Calculated properties

CdLu2Se4 in Fd-3m, no. 227, +1% biaxial strain in the (110) plane by PBE -> volume 28.8 Å3/atom
ferroelectric LN in R3c, no. 161, -1.5% uniaxial strain along [11-20] by PBE -> volume 10.8 Å3/atom [observed: unstrained LiNbO3 (R3c): volume = 10.62 Å³/atom (293 K, diffraction)]
Hg2STe in P3m1, no. 156, -1% uniaxial strain along [0001] by PET-OMat-S (machine-learned potential) -> volume 31.8 Å3/atom
GaInAl2O6 in P-6m2, no. 187 by MACE-MPA-0+D3(BJ) (machine-learned potential) -> volume 11.0 Å3/atom
ReMoW2S8 in P3m1, no. 156 by GFN1-xTB (tight binding) (remark: doubtful: it relaxed to a cell whose proportions differ from the given one's by over 8%) -> volume 17.3 Å3/atom
Ga2NiMn in Fm-3m, no. 225 by MACE-MPA-0 (machine-learned potential) -> volume 13.4 Å3/atom
ZnB2CSi in Pmn21, no. 31, at 4.5 GPa by LDA -> volume 11.1 Å3/atom
Fe2MnGe in Fm-3m, no. 225 by PET-OMat-S (machine-learned potential) -> volume 11.5 Å3/atom
Ta6WB7 in C2/m by LDA -> volume 11.5 Å3/atom
NaCl-type lutetium monoselenide by PBE -> volume 22.3 Å3/atom [observed: volume = 21.67 Å³/atom (diffraction)]
InTl in Fd-3m, no. 227 by LDA -> volume 26.2 Å3/atom
Si3GeN4SeO in P1, no. 1, +1.5% biaxial strain in the (100) plane by CHGNet 0.3.0+D3(BJ) (machine-learned potential) -> volume 13.4 Å3/atom
Ni2RuTiSi8 in P2/m, no. 10, at 4 GPa by PET-OMat-S (machine-learned potential) -> volume 14.2 Å3/atom
zinc-blende gallium(III) antimonide in F-43m, no. 216, -1.5% uniaxial strain along [111] by PBEsol -> volume 28.3 Å3/atom
InAl3As4 in P-43m, no. 215 by CHGNet 0.3.0 (machine-learned potential) -> volume 24.8 Å3/atom
Sn4Si4C5Ge3 in Pm, no. 6, -2.25% biaxial strain in the (100) plane by PET-OMat-S (machine-learned potential) -> volume 16.9 Å3/atom